DFT results

HSE06@PBE run on Zn2Cd2SSeTe2 (Amm2), -2.4% equibiaxial strain in (001) finished: theoretical band gap = 1.26 eV
DFT (r2SCAN) run on Be2Zn2STe3 (Pmm2), under an applied pressure of 2 GPa finished: theoretical band gap = 1.94 eV
hybrid DFT (HSE06) run on MnBiNO (P4/nmm), at 12 GPa finished: theoretical band gap = 0.00 eV
rVV10 run on C16H11IO (P1) finished: theoretical band gap = 1.95 eV
SG4 run on Tl2SiS3 (C2/m) finished: theoretical band gap = 1.69 eV [experiment: Tl2SiS3 (P-1): band gap 2.6 eV]
DFT (LDA) run on In2HfSiO7 (Cm), +0.8% uniaxial strain along [001] finished: theoretical band gap = 2.68 eV
HISS+SOC run on LaPdSi2 (Cmcm), +2.25% equibiaxial strain in (001) finished: theoretical band gap = 0.00 eV
DFT-PBEsol run on Mg2TiPN4 (Fmm2) finished: theoretical band gap = 0.00 eV
DFT-PBEsol run on CsKNa2Mg4As4 (I4mm) finished: theoretical band gap = 0.81 eV
DFT (r2SCAN) run on MnPd2Al4 (R-3m), antiferromagnetic order between adjacent (10-10) planes finished: theoretical band gap = 0.00 eV
hybrid DFT (HSE06) run on Ge3AsO4F3 (R3), under an applied pressure of 8 GPa finished: theoretical band gap = 4.47 eV
PBE0 run on InGaB4As6 (Cm), ε = -3% along [001], all other strain components zero finished: theoretical band gap = 1.41 eV
DFT-PBEsol run on Sc5RhAg4 (P4/mmm), at the lattice parameters of Sc5RhZn4 finished: theoretical band gap = 0.00 eV
HSE06+D3(BJ) run on rock-salt HgO (Fm-3m) finished: theoretical band gap = 0.00 eV [experiment: HgO (Pnma): band gap 1.9 eV (powder)]
DFT-PBEsol run on HfSi3C4 (P-43m), Imm2 atomic arrangement with 50% mixed pairs finished: theoretical band gap = 1.37 eV
DFT (r2SCAN) run on Pb5STe2Se2 (Imm2), +1.5% strain applied along the [010] axis finished: theoretical band gap = 0.70 eV
DFT-PBEsol run on Cd3ZnTe2Se2 (Fmm2), P1 order with 67% unlike pairs finished: theoretical band gap = 0.47 eV
hybrid DFT (HSE06) run on Pt5Zn3 (Pbam), at the lattice parameters of Pt5Al3 finished: theoretical band gap = 0.00 eV
r2SCAN+D3(BJ) run on C6H8N10O10 (P-1), +1.6% biaxial strain in the (010) plane finished: theoretical band gap = 2.60 eV
DD-PBE0 run on CdMg2ZnTe4 (Pmm2) finished: theoretical band gap = 2.32 eV
revM11 run on Cs2Cu2ZrTe4 (C222), -2.25% equibiaxial strain in (001) finished: theoretical band gap = 6.17 eV
GW (G₀W₀@r2SCAN) run on C4H10N12O8 (C2/c), under an applied pressure of 3 GPa finished: theoretical band gap = 5.70 eV
hybrid DFT (HSE06) run on In2AlP3 (I4/mmm) finished: theoretical band gap = 0.00 eV
HISS run on Ti2Ag (Cmmm) finished: theoretical band gap = 0.00 eV
vdW-DF-cx run on Hf4Mo (R-3m) finished: theoretical band gap = 0.00 eV
r2SCAN0 run on carbon bisulfide (Pbcn), under an applied pressure of 1.5 GPa finished: theoretical band gap = 4.13 eV
DFT (LDA) run on TeAsI (P21/m), +1.2% biaxial strain in the (100) plane finished: theoretical band gap = 0.87 eV
TM run on BaCo2Ge (P63/mmc), under an applied pressure of 3 GPa finished: theoretical band gap = 0.00 eV
M08-SO run on InAsS (C2/m), at the lattice parameters of InSbS finished: theoretical band gap = 2.88 eV
TASK run on HfZrGe2O8 (P-42m) finished: theoretical band gap = 2.49 eV
DFT-PBEsol run on La3InN2 (P63/mmc) finished: theoretical band gap = 0.00 eV
PBEsol+DMFT run on Co2Ni2SnSi (Pmc21) finished: theoretical band gap = 0.00 eV